Calculated properties

Calculations on hexagonal CuS with PBE+D4 yield an average DOS within approximately ±0.4 eV of the Fermi level of 0.330 states/eV per atom.

Calculations on a sheet of scacchite (MnCl2) (space group R-3m) (2 layers) with HSEsol (remark: not the ground state) yield a CBM depth below vacuum of 3.3 eV.

With PBE+D3(BJ), we obtain for alpha-cristobalite SiO2 (001) (space group #92) (7.0 Å slab) a CBM depth below vacuum of 4.4 eV. In experiments on SiO2 (phase not stated), the electron affinity is 0.9 eV.

Calculations on a two-dimensional crystal of WTaTe2S2 with MACE-MPA-0 (machine-learned potential) yield a mixing enthalpy ΔH_mix with respect to TaWS4 and TaWTe4 in the same 2D structure of 15.32 meV per atom.

Calculations on a two-dimensional crystal of monoclinic BiSbSeTe2 (space group #10) (number of layers: 2) with PBE+D3 yield a VBM depth below vacuum of 4.9 eV.

Calculations on TaWCo6 (space group P4/mmm) with GGA-PBEsol yield an average DOS within approximately ±0.4 eV of the Fermi level of 0.902 states/eV per atom.

With HSE06@PBE, we obtain for tetragonal ZnCdMg2O4 (110) (space group #99) (4.4 Å slab) a CBM depth below vacuum of 3.5 eV.

With GGA-PBEsol, we obtain for cubic OsCa2H6 (111) (space group #225) (8.3 Å slab) a VBM depth below vacuum of 3.9 eV.

Calculations on tetragonal Ca4P2O (100) (space group #139) (11.3 Å slab) with GGA-PBE yield a surface formation energy of 0.9 J m⁻².

With GGA-PBEsol, we obtain for rhombohedral RuW (11-20) (space group #166) (8.3 Å slab) an electron work function of 4.3 eV.

Calculations on alpha-MoSi2 (space group #139) with DFT-LDA yield an average DOS within approximately ±0.2 eV of the Fermi level of 0.090 states/eV per atom.

With rev-vdW-DF2, we obtain for the point defect Va_S^{×} (site 1 of 3) in monoclinic PdTa2S6 (space group #12) (supercell size: 27 atoms, reference: pure elements) (remark: doubtful: it includes the strain energy of another functional's geometry) a formation energy of 2.2 eV.

Calculations on a two-dimensional crystal of 3R-MoSe2 (number of layers: 2) with GGA-PBE (remark: doubtful) yield a CBM depth below vacuum of 3.9 eV.

Calculations on the (10-10) surface of Mg2SnZn3S3Se3 (space group P31m) (6.0 Å film) with r²SCAN+D3(BJ)-ATM (remark: doubtful: it includes the strain energy of another functional's geometry) yield a surface formation energy of 0.5 J m⁻².

With r²SCAN, we obtain for rhombohedral HgMgTe2 (space group #160) a volume of 35 Å³ per atom.

Calculations on a two-dimensional crystal of rhombohedral Ni3TeP3Cl3 (space group #146) (number of layers: 2) with PBE+D3(BJ) (remark: doubtful) yield an electron work function of 4.1 eV.

With HSE, we obtain for the point defect N_O in theophrastite (H2NiO2) (16.7% N doping, +0.75% biaxial strain in the (0001) plane) a theoretical gap between the highest occupied and lowest unoccupied levels of 0.000 eV, a total spin magnetic moment of the cell of 5 μ_B and a largest local spin magnetic moment μ_spin of 1.591 μ_B.

With DFT-LDA, we obtain for the point defect Va_As^{×} (3-fold site) in a sheet of As2Se3 (Se-rich case, periodic cell with 30 atoms) a formation energy of 1.8 eV.

Calculations on orthorhombic ZnMgO2 (100) (space group #31) (9.8 Å slab) with HSE06@PBE yield a theoretical E_g^dir of 3.910 eV. When ZnMgO2 (alloy, P63mc) is measured, the band gap is 4.5 eV (film).

With GGA-PBEsol, we obtain for tetragonal LaC2 (001) (space group #139) (6.5 Å slab) an electron work function of 4.1 eV.

With HSE, we obtain for chalcopyrite SnCdAs2 (110) (space group #122) (8.6 Å slab) a CBM depth below vacuum of 4.1 eV. When SnCdAs2 (I-42d) is measured, the electron affinity is 4.9 eV.

With GGA-PBEsol, we obtain for N substituting for O (site 1 of 4) in Sr4Ti3O10 (space group I4/mmm) (10% N) a cell length a of 3.900 Å, a c lattice constant of 28.09 Å, an average bond length at the dopant site (2 nearest neighbors) of 1.952 Å and a change in cell volume per atom of 0.836 %.

Calculations on hexagonal Fe3Mn (11-20) (space group #187) (4.9 Å slab) with DFT-LDA (remark: doubtful: it includes the strain energy of another functional's geometry) yield a surface formation energy of 4.6 J m⁻².

Calculations on a neutral Ge vacancy (site 4 of 4) in Ge6TeSe5 (space group Cm) (36-atom cell) with GGA-PBEsol yield an average outward displacement of the defect's nearest neighbors of 0.038 Å and a maximum atomic displacement in the host lattice of 0.164 Å.

Calculations on the point defect Fe_Co (site 1 of 4) in monoclinic Co4SrBa3O12 (space group #6) (Fe doping level: 25%) with GGA-PBEsol yield an average DOS within approximately ±0.4 eV of the Fermi level of 0.354 states/eV per atom, a spin polarization P close to the Fermi level of -65.11 %, a total spin magnetic moment of the cell of 5 μ_B and a largest local spin magnetic moment μ_spin of 1.829 μ_B.

Calculations on the (001) surface of SrZnO2 (space group Pnma) (11.3 Å film) with PET-OMat-S+D3(BJ) (machine-learned potential) yield a surface formation energy of 1.2 J m⁻².

With GGA-PBEsol, we obtain for the (001) surface of FeB-type TiSi (space group Pnma) (9.9 Å film) an electron work function of 4.1 eV.

Calculations on orthorhombic Zn2CdS2Se (100) (space group #44) (4.0 Å slab) with SevenNet-0 (machine-learned potential) yield a surface formation energy of 0.3 J m⁻².

With PBEsol+D3(BJ), we obtain for rhombohedral K4SeTe (space group #166) (remark: doubtful) a reciprocal of the direction-averaged inverse hole effective mass of 2.428 m_e.

Calculations on a neutral S-on-Se antisite in Zn3S2Se (space group R3m) (24-atom cell, from the pure elements) with GGA-PBE (remark: doubtful: it includes the strain energy of another functional's geometry) yield a formation energy of -0.5 eV.

With GGA-PBE, we obtain for the (100) surface of Pt2GeSi (space group Pmma) (5.0 Å film) an electron work function of 4.8 eV.

Calculations on hexagonal NbSi2 (0001) (8.8 Å slab) with GGA-PBE yield an average DOS within approximately ±0.2 eV of the Fermi level of 0.759 states/eV per atom.